DFT results

- rhombohedral SbI3: HSE06+D3 lattice parameter along the a axis 7.286 Å, lattice parameter c 20.183 Å [measured: a = 7.505, c = 20.966 Å (rhombohedral, 300 K, hexagonal setting, synchrotron powder XRD)]
- Ga3Nd3Ge2O10S3 in P-62c, no. 190: revPBE lattice parameter along the a axis 10.266 Å, lattice parameter c 7.465 Å [measured: a = 10.016, c = 7.337 Å (hexagonal, single crystal)]
- L10 PtMn: DFT (PBE) (remark: in its own antiferromagnetic order) net magnetization 0.00 μ_B/atom
- Ca12Al14O33 in I-4: DFT (PBEsol) (remark: the highest of several in any direction) ωLO(Γ) 912 cm^-1
- magnesite (MgCO3) in R-3c, no. 167: r²SCAN0, Reuss's bound, as under hydrostatic pressure compression modulus 119 GPa [measured: bulk modulus = 114 GPa (magnesite)]
- zinc-blende GaSb in F-43m, no. 216: r²SCAN+D3 lattice parameter along the a axis 6.100 Å [measured: a = 6.096 Å (zincblende, 300 K)]
- NaInTe2 in I4/mcm: r²SCAN+D4 atomic volume 31.2 Å³/atom [measured: volume = 31.53 Å³/atom (diffraction)]
- L12 Rh3Ta in Pm-3m, no. 221: PBE+D3 lattice parameter along the a axis 3.856 Å [measured: a = 3.86 Å (L1_2)]